Within PET-MAD-S 1.6 (machine-learned potential), Sn2Ge3Se4Te (I4mm, no. 107) is found to have an average volume per atom of 25.8 A^3/atom.
Within DFT-PBEsol, FeCoSb4 (P2/m, no. 10) is found to have a D_calc of 8.542 g/cm3, a mean nearest-neighbour (NN) spacing of 2.526 Å, a unit cell dimension a of 5.681 Å, a cell length b of 3.221 Å, a c-axis length of 6.394 Å and a conventional unit cell angle β of 90.15 °.
Within RPBE, GeHf3O8 (P3, no. 143) is found to have an average volume per atom of 27.8 A^3/atom.
In2AlN2Sb (Imm2) was studied in DFT-r2SCAN, where its average volume per atom equals 19.0 A^3/atom.
Si3As4 (P31c, no. 159) was studied in HSEsol, where its calculated energy gap equals 0.67 eV.
Within r²SCAN+D3(BJ), 1T-titanium diselenide (+2% (0001) biaxial strain) is found to have a lowest Γ-point phonon frequency excluding acoustic modes (imaginary reported as negative) of 126.9 cm^-1.
Within DFT-PBE, SnGeO4 (Pmn21, no. 31) (-1% (010) biaxial strain) is found to have a calculated energy gap of 0.82 eV.
Within DFT-PBE, Pb2ZrHfO6 (I4mm, no. 107) is found to have a calculated lowest direct band-gap energy E_dir of 2.669 eV.
Measurements on unstrained SnO (P4/nmm) find a volume of 18.13 Å³/atom (296 K, diffraction). romarchite (tin monoxide) (-0.8% (100) biaxial strain) was studied in DFT (LDA), where its average volume per atom equals 16.5 A^3/atom.
vacancy-ordered double perovskite Rb2PtBr6 (Fm-3m) was studied in HSE06@PBE, where its calculated energy gap equals 2.29 eV.
Sn3HfTi2O9 (P4mm) was studied in DFT-HSE06, where its calculated lowest direct band-gap energy E_dir equals 3.127 eV.
Pb2ZrTiS6 (Amm2, no. 38) was studied in DFT-PBEsol, where its average volume per atom equals 23.8 A^3/atom.
Within DFT-PBE, In2HfZrSi2 (P-3m1, no. 164) is found to have a D_calc of 7.887 g/cm3, a mean nearest-neighbour (NN) spacing of 2.824 Å, a unit cell dimension a of 4.817 Å, a c-axis length of 5.820 Å and a ⟨d⟩ from the In site to its 3 NNs of 2.782 Å.
NaAuF4 (sodium tetrafluoroaurate) (I4/mcm, no. 140) (+2% (110) biaxial strain) was studied in PBE0@PBE, where its calculated lowest direct band-gap energy E_dir equals 4.918 eV.
InGa3S4 (P3m1, no. 156) was studied in LAK (remark: doubtful: it includes the strain energy of another functional's geometry), where its formation energy from the elements equals -0.81 eV per atom.
CdSeO4 (cadmium selenate) (Cmcm, no. 63) (lattice fixed to that of MgSeO4) was studied in DFT-PBE, where its mean nearest-neighbour (NN) spacing equals 1.749 Å and its ⟨d⟩ from the Cd site to its 6 NNs equals 2.229 Å.